First-principles data

When SrAg2O2 (I41/amd) is calculated with LDA+U, the frequency of the lowest Γ-point optical mode (negative values denote imaginary frequencies) is 23.22 cm⁻¹, the ⟨ε∞⟩ is 6.461 and the directionally averaged long-wavelength refractive index is 2.542. We ran PET-OMat-S (machine-learned potential) on RhPdCaGe2 (I-4m2) and found that its frequency of the lowest Γ-point optical mode (negative values denote imaginary frequencies) is 113.8 cm⁻¹. When Sn2PtS3Se3 (Cm) (+1% biaxial strain in the (001) plane) is calculated with r²SCAN+rVV10, the frequency of the lowest Γ-point optical mode (negative values denote imaginary frequencies) is 55.45 cm⁻¹. We ran HSE06 on GaMn2C (C2/m) (remark: doubtful) and found that its frequency of the lowest Γ-point optical mode (negative values denote imaginary frequencies) is 104.9 cm⁻¹. We ran SevenNet-0 (machine-learned potential) on Ga5P4As (R3m) and found that its frequency of the lowest Γ-point optical mode (negative values denote imaginary frequencies) is 45.20 cm⁻¹. We ran PBEsol on PdTiZr (P4/nmm) (under biaxial strain of +1.6% in the (001) plane) and found that its frequency of the lowest Γ-point optical mode (negative values denote imaginary frequencies) is 87.95 cm⁻¹. When Zn2BeOTe2 (P63mc) is calculated with PBEsol, the frequency of the lowest Γ-point optical mode (negative values denote imaginary frequencies) is -64.29 cm⁻¹. We ran PET-MAD-S 1.6 (machine-learned potential) on Zn2MgS2Se (I-4m2) and found that its frequency of the lowest Γ-point optical mode (negative values denote imaginary frequencies) is 77.14 cm⁻¹, its average lattice thermal conductivity at 300 K is 14.67 W m⁻¹ K⁻¹, its κph(300 K) perpendicular to the c axis is 16.09 W m⁻¹ K⁻¹ and its mean phonon thermal conductivity κph at 300 K, excluding phonon-isotope scattering is 15.26 W m⁻¹ K⁻¹. When LuMoO4Br (P-1) is calculated with r2SCAN, the frequency of the lowest Γ-point optical mode (negative values denote imaginary frequencies) is 49.68 cm⁻¹. We ran BEEF-vdW on InGeSb2 (R-3m) and found that its frequency of the lowest Γ-point optical mode (negative values denote imaginary frequencies) is 72.58 cm⁻¹. We ran SevenNet-0+D3(BJ) (machine-learned potential) on ZnHfSiO5 (C2/c) and found that its frequency of the lowest Γ-point optical mode (negative values denote imaginary frequencies) is -115.3 cm⁻¹. When Ag3TiF7 (R3m) (-1% uniaxial strain along [11-20]) is calculated with PBEsol, the frequency of the lowest Γ-point optical mode (negative values denote imaginary frequencies) is 44.88 cm⁻¹, the ⟨ε∞⟩ is 3.970 and the directionally averaged long-wavelength refractive index is 1.992. When Mn3Mg3Se4Te2 (P3m1) is calculated with PBEsol (remark: not the ground state), the frequency of the lowest Γ-point optical mode (negative values denote imaginary frequencies) is 20.94 cm⁻¹. We ran MACE-MPA-0 (machine-learned potential) on GeSi3 (I-42d) (+3% axial strain along [100] at fixed cross-section) and found that its frequency of the lowest Γ-point optical mode (negative values denote imaginary frequencies) is 124.8 cm⁻¹. We ran MACE-MPA-0 (machine-learned potential) on CuRhTe4 (P2/m) and found that its frequency of the lowest Γ-point optical mode (negative values denote imaginary frequencies) is 57.42 cm⁻¹. We ran HISS on Zn2CdMgSe2S2 (C2) (under biaxial strain of -2.25% in the (001) plane) and found that its frequency of the lowest Γ-point optical mode (negative values denote imaginary frequencies) is 71.07 cm⁻¹. When Ni2W (P6/mmm) is calculated with HSE06, the frequency of the lowest Γ-point optical mode (negative values denote imaginary frequencies) is 69.48 cm⁻¹. When alpha-Sn (under biaxial strain of -1% in the (110) plane) is calculated with PET-OMat-S (machine-learned potential), the frequency of the lowest Γ-point optical mode (negative values denote imaginary frequencies) is 180.4 cm⁻¹. When K2CdSnS4 (I-42m) is calculated with PBEsol, the frequency of the lowest Γ-point optical mode (negative values denote imaginary frequencies) is 66.81 cm⁻¹, the ⟨ε∞⟩ is 5.138, the directionally averaged long-wavelength refractive index is 2.267 and the linear birefringence (e-ray index minus o-ray index) is 0.310. When MoAs2 (C2/m) (under +4.5% shear between [001] and [010]) is calculated with PBEsol, the frequency of the lowest Γ-point optical mode (negative values denote imaginary frequencies) is 135.6 cm⁻¹. We ran PBEsol on Cd3Mg2S5 (Imm2) (under biaxial strain of +1% in the (100) plane) and found that its frequency of the lowest Γ-point optical mode (negative values denote imaginary frequencies) is 42.78 cm⁻¹, its ⟨ε∞⟩ is 5.297 and its directionally averaged long-wavelength refractive index is 2.301. We ran PBEsol on LiIO3 (Pmn21) and found that its frequency of the lowest Γ-point optical mode (negative values denote imaginary frequencies) is 71.15 cm⁻¹, its ⟨ε∞⟩ is 3.771, its strong-absorption edge at α = 10 × 10⁴ cm⁻¹ is 3.474 eV, its reflectance at 589 nm is 14.44 %, its refractive index at a wavelength of 589 nm is 2.226 and its k (589 nm) is 0.000. As measured, LiIO3 (P63) has an electronic permittivity of 3.06 (along c, measured optical dielectric tensor). As measured, LiIO3 (hexagonal, P63) has a refractive index of 1.883 (at 633 nm). When GaTlSSe (C2/m) (uniaxial strain ε = +3% along [100]) is calculated with rVV10, the frequency of the lowest Γ-point optical mode (negative values denote imaginary frequencies) is 31.18 cm⁻¹. We ran PBEsol on GePb3C3Sn (Amm2) and found that its frequency of the lowest Γ-point optical mode (negative values denote imaginary frequencies) is 28.10 cm⁻¹. When Al3Ag2 (P-3m1) is calculated with r2SCAN, the frequency of the lowest Γ-point optical mode (negative values denote imaginary frequencies) is 69.96 cm⁻¹. When MnP-type PtGe (Pnma) (under biaxial strain of +3% in the (001) plane) is calculated with HSE06, the frequency of the lowest Γ-point optical mode (negative values denote imaginary frequencies) is 24.40 cm⁻¹. When PbSn3Si2 (Imm2) is calculated with PET-OMat-S (machine-learned potential), the frequency of the lowest Γ-point optical mode (negative values denote imaginary frequencies) is 32.50 cm⁻¹. When SrReF6 (R-3) is calculated with HSE06, the frequency of the lowest Γ-point optical mode (negative values denote imaginary frequencies) is 19.11 cm⁻¹. We ran PBEsol on ZnPt3CaSr (R3m) (uniaxial strain ε = -0.75% along [1-100]) and found that its frequency of the lowest Γ-point optical mode (negative values denote imaginary frequencies) is 75.44 cm⁻¹. We ran r2SCAN on RbBr2 (C2/m) and found that its frequency of the lowest Γ-point optical mode (negative values denote imaginary frequencies) is 19.76 cm⁻¹. When AlSiS3 (P-31m) (on the lattice of InSiS3) is calculated with HSE06+D3, the frequency of the lowest Γ-point optical mode (negative values denote imaginary frequencies) is 130.8 cm⁻¹. When WTi3N2 (Imma) is calculated with HSE06, the frequency of the lowest Γ-point optical mode (negative values denote imaginary frequencies) is -53.43 cm⁻¹.